Q: What does PET-OMat-S (machine-learned potential) give for Heusler SnAg₂Li?
A: The shear modulus (Hill average) is 13.18 GPa, the Young's modulus (Hill average) is 36.78 GPa, the elastic constant C11 is 61.56 GPa, the elastic constant C12 is 57.38 GPa, the elastic constant C44 is 34.56 GPa and the Poisson's ratio (Hill average) is 0.396.

Q: What does MACE-MPA-0 (machine-learned potential) give for Ga2AlP2N (space group P3m1)?
A: The shear modulus (Hill average) is 48.17 GPa, the Young's modulus (Hill average) is 124.3 GPa, the elastic constant C11 is 158.8 GPa, the elastic constant C12 is 58.87 GPa, the elastic constant C13 is 63.17 GPa and the elastic constant C33 is 210.7 GPa.

Q: What does PET-OMat-S (machine-learned potential) give for ordered Ga₀.₅Al₀.₅Sb (space group R3m)?
A: The shear modulus (Hill average) is 29.03 GPa, the Young's modulus (Hill average) is 72.43 GPa, the elastic constant C11 is 91.29 GPa, the elastic constant C12 is 28.61 GPa, the elastic constant C13 is 23.44 GPa and the elastic constant C33 is 97.18 GPa.

In the lab, NbP (I41md) shows a C11 of 350 GPa (tetragonal non-centrosymmetric, single crystal, 77 K, ultrasound pulse-echo) and a C33 of 270 GPa (tetragonal non-centrosymmetric, single crystal, 77 K, ultrasound pulse-echo).
Q: What does PBEsol give for niobium phosphide (space group I4₁md)?
A: The shear modulus (Hill average) is 115.3 GPa, the Young's modulus (Hill average) is 290.9 GPa, the elastic constant C11 is 347.8 GPa, the elastic constant C12 is 166.9 GPa, the elastic constant C13 is 134.4 GPa and the elastic constant C33 is 279.8 GPa.